## Sn5STe4 [I4/mmm], -0.75% strain applied along the [001] axis
DFT-PBE results
average volume per atom: 31.2 A^3/atom

## SnCO4 [Cc]
DFT-PBE results
calculated minimum direct band gap: 1.869 eV

## CdZnBr4, 2D slab
DFT (LDA) results
IP: 7.26 eV

## Sn3SiGe4 [P-43m]
DFT-r2SCAN results
remark: doubtful: it includes the strain energy of another functional's geometry
ΔHf: 0.06 eV atom⁻¹

## alpha-Ti [P63/mmc], +0.5% biaxial strain in the (0001) plane
DFT-r2SCAN results
remark: without LO-TO splitting
highest-frequency Γ mode without LO–TO splitting: 172 cm-1

## MgCd2ZnSe4 [Cm]
optB88-vdW results
calculated minimum direct band gap: 0.951 eV

## L12 Pt3Pb [Pm-3m]
DFT-PBEsol results
remark: doubtful
average vF: 3.035 10⁵ m/s

## tetragonal GeO2
PBE+D3 results
average volume per atom: 9.8 A^3/atom
measured: volume = 9.23 Å³/atom (diffraction)

## KMgSb [P4/nmm], -1% (001) biaxial strain
DFT-PBE results
energy difference ΔE with respect to the unstrained lattice: 1.065 meV/atom
mean in-plane stress (negative in compression): -0.523 GPa

## MnTe [P63/mmc], -1.5% biaxial strain in the (0001) plane, other dimensions held
DFT-PBEsol results
average vF: 3.038 10⁵ m/s
highest spin moment of any atom: 3.461 μ_B
energy difference ΔE with respect to the unstrained lattice: 3.629 meV/atom
mean in-plane stress (negative in compression): -1.344 GPa
measured: MnTe (P63/mmc): ordered moment = 4.62 μB (for Mn, at 2 K, by neutron diffraction, on a single crystal)

## Nb4Zn3In6Si3 [Pmm2]
DFT-PBEsol results
electronic DOS in a window of about ±0.4 eV centered on the Fermi energy: 0.356 states/eV per atom

## Ga2Al5P2As5 [R3m]
PET-MAD-S 1.6 (machine-learned potential) results
frequency of the lowest Γ-point optical mode (negative values denote imaginary frequencies): 39.64 cm-1